DFT results

Ba2NbO6Zr (P4/mmm), -4.5% (100) biaxial strain; SevenNet-0 (machine-learned potential); energy relative to the unstrained cell: 67.64 meV/atom; mean in-plane stress, positive in tension: -17.83 GPa
Mo2N3W (P63/mmc); WC; calculated band gap: 0.00 eV
MgO2Zn (Cm), uniaxial strain ∥ [010]: +4.5%; DFT-PBE; volume: 12.4 Å³ per atom
tetragonal BaTiO3 (P4mm), -0.75% biaxial strain in the (100) plane; DFT-PBEsol; volume: 12.6 Å³ per atom [measured: unstrained BaTiO3 (P4mm): volume = 12.85 Å³/atom (diffraction)]
Al2GaSb3 (I-4m2); HSE06@PBE; calculated smallest direct gap: 1.313 eV
C5Si3Sn2 (Cm), uniaxial strain ∥ [010]: -2.4%; DFT-PBE; energy relative to the unstrained cell: 8.063 meV/atom; uniaxial stress, positive in tension: -8.468 GPa
Br2CdI2Zn (Pmm2); PBE+D3(BJ)+SOC; mean electron mass: 0.26 electron masses
CdZn2O3 (Imm2), +3% biaxial strain in the (001) plane, other dimensions held; DFT-PBEsol; mean in-plane stress, positive in tension: 7.096 GPa
Cr3Te4 (C2/m), no spin; DFT-PBEsol; calculated band gap: 0.00 eV
Mn3Fe3Ga2 (C2/m), +0.8% biaxial strain in the (010) plane; DFT-PBEsol; density of states within about 0.2 eV of the Fermi level: 0.918 states/eV per atom; spin polarisation near the Fermi level: 2.10 %; largest spin moment on one atom: 1.922 μB; energy relative to the unstrained cell: 0.471 meV/atom; mean in-plane stress, positive in tension: 0.779 GPa
O3PbSn (Amm2); GW (G₀W₀@PBE); calculated smallest direct gap: 2.891 eV [measured: O3PbSn (Fd-3m): band gap = 2.8 eV (powder, UV-vis diffuse reflectance)]
Sc2Te3, sheet; DFT-r2SCAN; ionization potential: 5.69 eV
B2FeNi (Pmn21), +4.5% shear, axes [001] and [010]; optB88-vdW (remark: doubtful); density of states within about 0.2 eV of the Fermi level: 0.355 states/eV per atom
Co6PbSb (P4/mmm); MACE-MPA-0 (machine-learned potential); shear modulus (Hill average): 55.37 GPa; Young's modulus (Hill average): 149.1 GPa; elastic constant C11: 204.8 GPa; elastic constant C12: 136.6 GPa; elastic constant C13: 142.1 GPa; elastic constant C33: 205.5 GPa
BaSrTi2O6 (P4mm), -1% biaxial strain in the (110) plane; rigid-ion Morse (force field) (remark: doubtful); volume: 12.3 Å³ per atom
CdHgS2 (R3m), +1% uniaxial strain along [11-20]; r²SCAN+D4; calculated smallest direct gap: 0.501 eV